Computed values

Ta3HfSi4 (space group No. 59) was studied in DFT (PBEsol), where its enthalpy of formation equals -0.36 eV per atom.
RuCu3 (space group C2/m) (on the lattice of CoCu3) was studied in DFT (PBEsol), where its calculated E_g equals 0.00 eV.
Within PET-OMat-S (machine-learned potential), Sn2Cu2AuAg3 (space group No. 38) (-0.75% (001) biaxial strain) is found to have a strain energy E_s of 0.544 meV per atom and a ⟨σ_∥⟩ (tension positive) of -0.638 GPa.
rutile MgF2 (space group No. 136) (-1% (001) biaxial strain) was studied in DFT (PBEsol), where its lattice parameter a equals 4.579 Å, its c-axis length equals 3.075 Å, its D_calc equals 3.209 g cm⁻³, its average nearest-neighbor distance equals 1.965 Å, its shortest F–X distance (X in the first shell) equals 1.965 Å and its largest F–ligand distance in the first coordination shell equals 1.996 Å. Measurements on unstrained MgF2 (sellaite, rutile type, P42/mnm) find a density of 3.177 g/cm³ (291 K, X-ray diffraction). Measurements on unstrained MgF2 (tP6, P42/mnm) find a = 4.62 Å.
Within DFT (PBE), ZrTa2W3C6 (space group Cm) (+1.6% uniaxial strain along [010], other dimensions held) is found to have an electronic density of states near the Fermi level (within about 0.4 eV) of 0.382 states/eV per atom, a strain energy E_s of 4.654 meV per atom and a uniaxial stress (tension positive) of 8.597 GPa.
H2SeO4 (space group P212121) was studied in MACE-MPA-0+D3(BJ) (machine-learned potential), where its volume per atom equals 12.1 Å³/atom. In experiments on it, the volume is 11.54 Å³/atom (diffraction).
Within HSE06 hybrid DFT, Pb2SeCTe5 (space group No. 156) (at the lattice parameters of Ge2SeCTe5) (remark: doubtful: the step to a band edge, which was taken from another method's bands, may not hold here) is found to have a calculated E_g of 0.00 eV.
Within DFT-LDA, ZnCd6S7 (space group No. 119) (-2% (110) biaxial strain) is found to have an average electron effective mass of 0.12 m₀.
Within DFT-LDA, Mo3WSTe7 (space group No. 6) is found to have an electronic density of states near the Fermi level (within about 0.4 eV) of 0.344 states/eV per atom.
Within revPBE, a sheet of Fe2SbPSe6 is found to have an electronic density of states near the Fermi level (within about 0.2 eV) of 0.828 states/eV per atom, a spin polarisation near the Fermi level of -76.80 % and a maximum site-projected spin moment of 0.772 μ_B.
Al3CuPt (space group No. 156) (-1% (0001) biaxial strain) was studied in r2SCAN meta-GGA (remark: without LO-TO splitting), where its highest-frequency Γ mode without LO–TO splitting equals 374 cm-1.
Within DFT (PBEsol), PbCdLi2 (space group No. 216) (remark: doubtful) is found to have a Fermi-surface average of v_F of 7.572 10⁵ m/s.
Al3Ir2Mn3 (space group No. 187) (-2% uniaxial deformation along [0001]) was studied in SevenNet-0 (machine-learned potential), where its volume per atom equals 15.3 Å³/atom.
Within DFT (PBEsol), RuNiPtSi6 (space group No. 44) is found to have an electronic density of states near the Fermi level (within about 0.2 eV) of 0.245 states/eV per atom.
Within r2SCAN meta-GGA, OsZnSrO4 (space group No. 107) is found to have an enthalpy of formation of -1.50 eV per atom.
Within PET-OMat-S (machine-learned potential), Ti2ZrNbSi4 (space group Pm) is found to have a bulk modulus B of 151 GPa.